Simulation summary

* TiCoAgAl in P4mm, -1.2% biaxial strain in the (001) plane: EAM (force field) (remark: doubtful: it relaxed to a cell whose proportions differ from the given one's by over 8%; without LO-TO splitting) highest Γ-point phonon frequency 279 cm-1
* ScY2AlO6 in R3, lattice parameters set to ScIn2AlO6 values: SevenNet-l3i5 (machine-learned potential) (remark: without LO-TO splitting) highest Γ-point phonon frequency 694 cm-1
* TiPtAl2 in Fm-3m: DFT-PBEsol (remark: without LO-TO splitting) highest Γ-point phonon frequency 327 cm-1
* K2NaCl3 in P-3m1, (0001) biaxial strain, ε∥ = +2.4%, ε⊥ = 0: DFT-PBE (remark: without LO-TO splitting) highest Γ-point phonon frequency 185 cm-1
* BiGa2N3 in Imm2: MACE-MPA-0+D3(BJ) (machine-learned potential) (remark: without LO-TO splitting) highest Γ-point phonon frequency 577 cm-1
* wurtzite GaAs in P63mc, -2.4% uniaxial strain along [1-100]: GFN1-xTB (tight binding) (remark: without LO-TO splitting) highest Γ-point phonon frequency 226 cm-1 [experimental value: GaAs (P63mc): highest zone-centre phonon = 267 cm⁻¹ (nanostructure, Raman scattering at room temperature)]
* zinc-blende GaN in F-43m, -1.2% isotropic strain within the (001) plane: DFT-PBEsol (remark: without LO-TO splitting) highest Γ-point phonon frequency 548 cm-1 [experimental value: unstrained GaN (F-43m): highest zone-centre phonon = 552 cm⁻¹]
* Ba3Sn3SiGe2 in R32: SevenNet-0 (machine-learned potential) (remark: without LO-TO splitting) highest Γ-point phonon frequency 217 cm-1
* rutile SnO2 in P4_2/mnm, uniaxial strain ∥ [001]: +1.5%: DFT (LDA) (remark: without LO-TO splitting) highest Γ-point phonon frequency 743 cm-1 [experimental value: unstrained SnO2 (rutile, P42/mnm): highest zone-centre phonon = 782 cm⁻¹ (single crystal, B2g)]
* MgZnO2 in P3m1, +1% biaxial strain in the (10-10) plane: DFT-PBE (remark: without LO-TO splitting) highest Γ-point phonon frequency 510 cm-1
* SrCuOS in Pm: MACE-MPA-0 (machine-learned potential) (remark: without LO-TO splitting) highest Γ-point phonon frequency 438 cm-1
* Ta5Nb in P2/m: PET-MAD-S 1.6 (machine-learned potential) (remark: without LO-TO splitting) highest Γ-point phonon frequency 159 cm-1
* Cu3PBi in Pmm2: PET-OMat-S (machine-learned potential) (remark: without LO-TO splitting) highest Γ-point phonon frequency 363 cm-1
* Ga3AlN4 in P3m1: DFT-PBEsol (remark: without LO-TO splitting) highest Γ-point phonon frequency 756 cm-1
* marcasite FeS2 in Pnnm: DFT-PBE (remark: without LO-TO splitting) highest Γ-point phonon frequency 454 cm-1 [experimental value: highest zone-centre phonon = 455 cm⁻¹ (Raman scattering)]
* Cs2CuAlI6 in Fm-3m: DFT (r2SCAN) (remark: without LO-TO splitting) highest Γ-point phonon frequency 200 cm-1
* B2 WMo, uniaxial strain ∥ [111]: -4.5%: EAM (force field) (remark: without LO-TO splitting) highest Γ-point phonon frequency 250 cm-1
* NaLaTi2O6 in Fm-3m: SevenNet-0 (machine-learned potential) (remark: without LO-TO splitting) highest Γ-point phonon frequency 828 cm-1
* TiSiC2 in P3m1: PET-OMat-S+D3(BJ) (machine-learned potential) (remark: without LO-TO splitting) highest Γ-point phonon frequency 845 cm-1
* rock-salt TiN, -4.5% isotropic strain within the (001) plane: revPBE (remark: without LO-TO splitting) highest Γ-point phonon frequency 640 cm-1
* Be3Mn in Pm-3m: PET-OMat-S (machine-learned potential) (remark: without LO-TO splitting) highest Γ-point phonon frequency 580 cm-1
* HfW5CN5 in P3m1: MACE-MPA-0 (machine-learned potential) (remark: without LO-TO splitting) highest Γ-point phonon frequency 565 cm-1
* ScGaAl2N4 in P-42m: DFT-PBE (remark: without LO-TO splitting) highest Γ-point phonon frequency 688 cm-1
* AlNbO4 in P-4m2: DFT-PBE (remark: doubtful; without LO-TO splitting) highest Γ-point phonon frequency 696 cm-1